{"formula": "Si4Ge3Sn", "sg": "Amm2, #38", "xc": "HSE06", "computed smallest direct gap [eV]": 0.768}
{"formula": "Sr2OTe", "sg": "P4/nmm, #129", "case": "at 6 GPa", "xc": "MGGAC", "onset of strong absorption (10 per μm) [eV]": 3.740, "reflectance at 589 nm [%]": 14.84, "refractive index at 589 nm": 2.253, "extinction coefficient at 589 nm": 0.000, "refractive index at 193 nm": 2.381, "extinction coefficient at 193 nm": 1.102}
{"formula": "pyrite-type platinum dioxide", "xc": "M06-SX", "mean electron mass [m_e]": 0.52}
{"formula": "La3Y3PSb5", "sg": "P1", "xc": "PBEsol", "density of states within about 0.4 eV of the Fermi level [states/eV per atom]": 0.211}
{"formula": "Cs2ScRuO6", "sg": "Fm-3m", "xc": "PBEsol", "Poisson's ratio (Hill average)": 0.292, "longitudinal speed of sound in a polycrystal [km/s]": 5.948, "transverse speed of sound in a polycrystal [km/s]": 3.226, "elastic Debye temperature [K]": 449.0}
{"formula": "strontium cadmium yttrium telluride SrCd2YTe4", "sg": "Imma, #74", "case": "ordered Imma structure with 62% unlike-atom pairs", "xc": "r²SCAN", "volume [Å³/atom]": 31.3}
{"formula": "intermetallic ScPd2Al3", "sg": "P6/mmm, #191", "xc": "PBEsol", "remark": "without LO-TO splitting", "top optical phonon [cm-1]": 508}
{"formula": "Mg8Cu5AuGe2", "sg": "C2/m", "case": "at 8 GPa", "xc": "r²SCAN", "lattice constant a [Å]": 14.62, "lattice constant b [Å]": 4.357, "lattice constant c [Å]": 7.562, "density [g/cm³]": 5.974, "mean distance to the nearest neighbour [Å]": 2.640, "shortest distance from Au to its first shell of neighbours [Å]": 2.687}
{"formula": "cadmium lead tin sulfide Cd2Pb3Sn3S8", "sg": "Pmm2, #25", "case": "+1% uniaxial deformation along [100]", "xc": "PBEsol", "volume [Å³/atom]": 23.4}
{"formula": "C14H14N4O6", "sg": "P-1, #2", "case": "at 4.5 GPa", "xc": "r2SCAN+D3(BJ)", "mean electron mass [m_e]": 2.58}
{"formula": "zinc telluride (ZnTe)", "sg": "R-3m, #166", "xc": "r2SCAN+D3(BJ)", "hole mass (harmonic mean over directions) [m_e]": 0.347, "shear modulus (Hill average) [GPa]": 15.77, "Young's modulus (Hill average) [GPa]": 39.36, "elastic constant C11 [GPa]": 82.79, "elastic constant C12 [GPa]": 24.46, "lab value": "ZnTe (F-43m): shear modulus 23.5 GPa, Young's modulus 61 GPa (literature aggregate value); ZnTe (zincblende, F-43m): hole mass 0.65 m_e (300 K)"}
{"formula": "LaPtSbO6", "sg": "P312, #149", "xc": "LDA", "remark": "doubtful", "mean electron mass [m_e]": 3.09}
{"formula": "vanadium molybdenum oxide V2MoO8", "sg": "P1, #1", "case": "atomic ordering with Cm symmetry", "xc": "PBEsol", "volume [Å³/atom]": 12.8, "lab value": "V2MoO8 (Cmm2): volume 13.18 Å³/atom (diffraction)"}
{"formula": "cubic PbVO3", "sg": "Pm-3m", "xc": "SevenNet-l3i5 (machine-learned potential)", "volume [Å³/atom]": 12.2, "lab value": "PbVO3 (P4mm): volume 13.45 Å³/atom (90 K, diffraction)"}
{"formula": "molybdenum cobalt silicide MoCoSi", "sg": "Pnma, #62", "xc": "mBEEF", "density of states within about 0.4 eV of the Fermi level [states/eV per atom]": 0.758}
{"formula": "intermetallic La2PtCuAl4", "sg": "Amm2, #38", "xc": "r²SCAN", "lowest optical phonon at the zone centre (negative if imaginary) [cm⁻¹]": 83.51}